r2SCAN+rVV10 predicts that AgSiBO4 [R-3m] has an atomic volume of 11.3 Å³ per atom.

r2SCAN+U predicts that CoZrI5Br [C2/m] has an atomic volume of 42.5 Å³ per atom.

r2SCAN predicts that LiTl2Br6 [P-1] has an atomic volume of 31.5 Å³ per atom.

PBE gives Mg4PdPt [I4/mcm] an atomic volume of 19.7 Å³ per atom.

r2SCAN gives Eu2ON [P4/mmm] an atomic volume of 16.1 Å³ per atom.

r2SCAN gives Nb2Ru3Ge2 [R3m] an atomic volume of 15.8 Å³ per atom.

HSEsol predicts that K2TiTeS2 [Cmcm] has an atomic volume of 28.1 Å³ per atom.

r2SCAN+U gives Li2FeF4 [Pbam] an atomic volume of 10.7 Å³ per atom.

r2SCAN gives La2RhCd [Fm-3m] an atomic volume of 26.3 Å³ per atom.

rev-vdW-DF2 gives ordered DyOI0.5Br0.5 [P4mm] an atomic volume of 21.8 Å³ per atom.

r2SCAN+rVV10 predicts that Na4AgBr5 [R-3m] has an atomic volume of 25.1 Å³ per atom.

rev-vdW-DF2 predicts that CaThSe3 [R-3] has an atomic volume of 31.0 Å³ per atom.

r2SCAN+rVV10 gives NaCl-type CsH an atomic volume of 31.1 Å³ per atom. Experimentally, it has a volume of 32.40 Å³/atom (diffraction).

r2SCAN+D4 gives H4POBr [P1] an atomic volume of 14.6 Å³ per atom.

r2SCAN gives ScAlSi [P4/nmm] an atomic volume of 17.1 Å³ per atom.

r2SCAN gives Y2Ge2O7 [C2/m] an atomic volume of 14.1 Å³ per atom. Experimentally, Y2Ge2O7 (P41212) has a volume of 13.02 Å³/atom (diffraction).